Er2Si2O7 (C2/m): theory against experiment

Lattice thermal conductivity at 300 K: measured: 4.6 W/(m K) (thermal conductivity, polycrystal, 295 K, steady-state thermoreflectance) | calculated: Boltzmann equation in r2SCAN 8.63 W/(m K); Boltzmann equation in the hybrid HSE06, by the Boltzmann equation in HSE06 9.39 W/(m K); Slack's formula on r2SCAN's elastic constants 6.6 W/(m K); DFT (r2SCAN) 8.5 W/(m K)
Density: measured: 5.81 g/cm³ (type C (monoclinic), powder, X-ray density) | calculated: DFT (PBEsol) 5.924 g/cm³; DFT (r2SCAN) 5.97 g/cm³; DFT (PBE) 5.81 g/cm³; hybrid DFT (HSE06) 5.95 g/cm³
Young's modulus: measured: 182 GPa (beta (type C), ceramic, 300 K, nanoindentation) | calculated: DFT (r2SCAN) 177 GPa; CHGNet 0.3.0 (machine-learned potential) 139.5 GPa; rigid-ion Morse (force field) 177.4 GPa; DFT (PBE) 166 GPa
Thermal expansion at 300 K: measured: 4.3 10⁻⁶/K (polycrystal, 295 to 1523 K, dilatometry up to 1250 °C) | calculated: PET-OMat, quasi-harmonic to first order (on a structure that the potential relaxed and DFT didn't), by a learned potential 2.2 10⁻⁶/K